Calculated properties

DFT (PBE) gives PbAl₂ZrO₆ (No. 123) a formation energy of -2.44 eV per atom. DFT (PBEsol) gives ZnGeAs₂ (No. 160) (remark: doubtful: it includes the strain energy of another functional's geometry) a formation energy of -0.05 eV per atom. In experiments on ZnGeAs2 (I-42d), the formation enthalpy is -73.2 kJ/mol, or -0.19 eV/atom. DFT (PBE) gives Ta₂GaAl (No. 65) a volume of 16.7 Å³ per atom. DFT (PBEsol) predicts that Ta₂Nb₃P₅ (No. 71) has a volume of 16.0 Å³ per atom. PET-OMat-S (machine-learned potential) predicts that HgSnSTe (No. 123) has a formation energy of -0.11 eV per atom. GW (G0W0 from PBEsol) gives W2Se3Te (P21/m) a computed band gap of 1.01 eV. GW (G0W0 from PBE) predicts that InGaP₂ (No. 156) (-4.5% equibiaxial strain in (0001), other strain components zero) has a computed smallest direct gap of 1.736 eV. In the lab, unstrained InGaP2 (alloy, F-43m) shows a band gap of 1.9 eV (295 K). PBE+D3(BJ) predicts that In2S3 (R-3m) has a bulk modulus of 42 GPa. Experiment gives In2S3 (I41/amd) a bulk modulus of 63 GPa (powder, high-pressure X-ray diffraction). Stillinger-Weber (force field) predicts that Cd₃Hg₂S₄Se (No. 160) has a bulk modulus of 62 GPa. optB88-vdW gives InF₃ (No. 167) a bulk modulus of 54 GPa. PET-OMat-S (machine-learned potential) gives hexagonal Gd₂O₃ (No. 164) a shear modulus (Hill average) of 38.86 GPa, a Young's modulus (Hill average) of 106.5 GPa, an elastic constant C11 of 225.2 GPa, an elastic constant C12 of 136.9 GPa, an elastic constant C13 of 94.40 GPa and an elastic constant C33 of 164.9 GPa. Experimentally, Gd2O3 (C2/m) has a shear modulus of 58.8 GPa (polycrystal, room-temperature moduli extrapolated linearly to zero porosity) and a Young's modulus of 157 GPa (powder, sonic resonance). PET-OMat-S (machine-learned potential) gives Zr₂Ta₃N₅ (No. 139) (remark: without LO-TO splitting) a highest zone-center phonon frequency of 566 cm⁻¹. PET-OMat-S (machine-learned potential) gives BaSnO3 (P63/mmc) a volume of 15.3 Å³ per atom. As measured, BaSnO3 (Pm-3m) has a volume of 13.87 Å³/atom (diffraction). DFT (PBE) gives ZnHgSeTe (No. 25) (+0.5% (100) biaxial strain) a lowest optical phonon at the zone centre (negative if imaginary) of 33.72 cm⁻¹. r2SCAN meta-GGA predicts that Ti₃PdSi₄ (No. 6) (+1% (001) biaxial strain) has a volume of 14.9 Å³ per atom. r2SCAN meta-GGA predicts that SnSiO₄ (No. 31) (with the lattice vectors of GeSiO₄) has a computed smallest direct gap of 4.053 eV.